With r2SCAN, we obtain for a (110)-oriented R-niobia surface [C2/m] (film thickness 3.7 Å) a valence band maximum below the vacuum level of 7.08 eV. In experiments on Nb2O5 (phase not stated), the ionisation energy is 7.79 eV.
Calculations on the (110) surface of TiWAgCu2 [I4mm] (7.7 Å film) with r2SCAN yield an average nearest-neighbor distance of 2.588 Å, a z_max − z_min of the slab's atomic positions of 6.085 Å and a shortest interatomic distance of 2.520 Å.
Calculations on a (110)-oriented tetragonal CuLiO surface [I4/mmm] (film thickness 12.0 Å) with PBEsol (remark: doubtful: it includes the strain energy of another functional's geometry) yield a surface energy per unit area of 0.42 J m-2.
With PET-OMat-S (machine-learned potential), we obtain for trigonal NiCoFe [P3m1] a B0 of 187 GPa. Experiment gives NiCoFe (alloy, Fm-3m) a bulk modulus of 177 GPa (from single-crystal sound velocities).
With RPBE, we obtain for the point defect V_Si⁰ (next to 6 Co, 1 Ni and 6 Si) in rhombohedral NiCo₃Si₄ [R3] (32-atom host supercell, chemical potentials taken from the elemental phases) (remark: doubtful: it includes the strain energy of another functional's geometry) a defect formation enthalpy ΔHf of 1.18 eV.
With MS2, we obtain for a (110)-oriented zincblende aluminium arsenide surface [F4̄3m] (film thickness 10.0 Å) a valence band maximum below the vacuum level of 5.63 eV. Measurements on AlAs (F-43m) find an ionisation energy of 6 eV.
With PBE, we obtain for Cu3Sn [P63/mmc] a density of electronic states g(E) within roughly 0.2 eV on either side of the Fermi level of 0.246 states/eV per atom.
Calculations on SnSi4C5 [R3m] with PW91 yield a calculated maximum gap around the Fermi energy of 0.796 eV and a calculated energy separation between the highest filled and lowest empty states of 0.796 eV.
Calculations on rhombohedral ordered Zr₀.₅Ti₀.₅N [R3̄m] with PBE yield a mean atomic volume of 10.9 Å³ per atom.
With PBE+D3(BJ), we obtain for a nanosheet of monoclinic YGdBr₆ [C2] (N = 2 layers) a net magnetization of 0.88 μB per atom.
Calculations on beta-trisilicon tetranitride with PBE (remark: doubtful: it includes the strain energy of another functional's geometry) yield a formation energy of -1.09 eV per atom. In the lab, it shows a formation enthalpy of -828 kJ/mol (powder, 298.15 K, fluorine combustion calorimetry).
With rigid-ion Morse (force field), we obtain for a (100)-oriented monoclinic ordered Mg₀.₆Zn₀.₄O surface [C2/m] (film thickness 12.8 Å) a surface energy per unit area of 2.77 J m-2.
With SevenNet-0 (machine-learned potential), we obtain for ScIn2GaO6 [R3] a formation energy of -2.12 eV per atom.
Calculations on a (112̄0)-oriented rhombohedral ordered Hg₀.₈Zn₀.₂S surface [R3m] (film thickness 8.3 Å) with PBEsol (remark: doubtful: it includes the strain energy of another functional's geometry) yield a surface energy per unit area of 0.23 J m-2.
Calculations on tetragonal RhLaGe₃ [I4mm] with MACE-MPA-0 (machine-learned potential) yield a formation energy of -0.77 eV per atom.
Calculations on orthorhombic NiCoB [Fmmm] with PBE yield a density of electronic states g(E) within roughly 0.2 eV on either side of the Fermi level of 0.845 states/eV per atom, a spin polarisation near the Fermi level of -25.00 % and a largest local spin magnetic moment μ_spin of 0.712 Bohr magnetons.
With r2SCAN, we obtain for a (010)-oriented orthorhombic Sn₈CuAu surface [C222] (film thickness 5.8 Å) a vacuum work function of 3.84 eV.
Calculations on the (110) surface of ThGeO4 [I41/amd] (12.8 Å film) with r2SCAN+D3(BJ) yield a surface energy per unit area of 1.34 J m-2.
With rVV10, we obtain for a (101̄0) surface slab of indium(III) antimonide (≈12 Å thick, Sb → Bi substitution at the outermost Sb sites) a CBM depth below vacuum of 3.90 eV.
With PBEsol, we obtain for the (001) surface of PtPdTe4 [P21/c] (6.6 Å film) a surface energy per unit area of 0.35 J m-2.
With PBEsol, we obtain for the point defect V_Cd⁰ in defect chalcopyrite cadmium selenogallate (supercell of 35 atoms) an average nearest-neighbor outward relaxation at the defect site of -0.330 Å and a greatest distance moved by any host atom of 0.365 Å.
Calculations on the point defect Liᵢ⁰ in ferroelectric LN (40-atom host supercell, chemical potentials taken from the elemental phases) with AM05 (remark: doubtful: it includes the strain energy of another functional's geometry) yield a defect formation enthalpy ΔHf of -0.66 eV.
With PBE, we obtain for a (010)-oriented monoclinic Al₆As₂PSb₃ surface [Cm] (film thickness 12.5 Å) (remark: doubtful: it includes the strain energy of another functional's geometry) a surface energy per unit area of 0.53 J m-2.
Calculations on the (10-10) surface of Zr3Te2S [R32] (7.4 Å film) with SevenNet-l3i5 (machine-learned potential) yield a surface energy per unit area of 0.69 J m-2.
Calculations on a (101̄0)-oriented wurtzite boron nitride surface (film thickness 8.8 Å) with PBEsol yield a valence band maximum below the vacuum level of 6.24 eV.
Calculations on the (110) surface of Cs2HgO2 [I4/mmm] (12.8 Å film) with PBE yield a CBM depth below vacuum of 1.47 eV.
With PBEsol, we obtain for the point defect V_B⁰ (site 1 of 2) in orthorhombic AlTaB₄ [Pmmm] (supercell of 24 atoms) a density of electronic states g(E) within roughly 0.4 eV on either side of the Fermi level of 0.146 states/eV per atom.
Calculations on the point defect In_Mg in wurtzite magnesia (1-in-18 replacement) with PBEsol yield a substitution energy E_sub of 3.92 eV.
Calculations on the point defect V_O⁰ (next to 1 Ga) in tetragonal GaLaBaO₄ [I4mm] (supercell of 35 atoms) with PBE yield a greatest distance moved by any host atom of 0.823 Å.
With HSE06@PBE, we obtain for a neutral O vacancy (site 1 of 2) in ZnSnO3 [R32] (40-atom cell) a calculated maximum gap around the Fermi energy of 2.578 eV and a calculated energy separation between the highest filled and lowest empty states of 2.578 eV. In experiments on undoped ZnSnO3 (R-3), the band gap is 3.7 eV (powder, optical absorption).
With PBEsol, we obtain for a (001)-oriented orthorhombic VTi₄N₅ surface [Immm] (film thickness 7.4 Å) a density of electronic states g(E) within roughly 0.2 eV on either side of the Fermi level of 0.715 states/eV per atom.
Calculations on rhombohedral InTi₃O₆ [R3] with revPBE yield a density of electronic states g(E) within roughly 0.4 eV on either side of the Fermi level of 0.523 states/eV per atom, a spin polarisation near the Fermi level of 70.35 % and a largest local spin magnetic moment μ_spin of 0.928 Bohr magnetons.